RbOs$_{2}$O$_{6}$ [Fd$\bar{3}$m] / revTPSS / Os spin magnetic moment m$_{s}$ 0.00 μB
perovskite NaOsO$_{3}$ / LAK / Os spin magnetic moment m$_{s}$ 1.27 μB [experiment: ordered moment = 1 μB (for Os, by neutrons and x-rays)]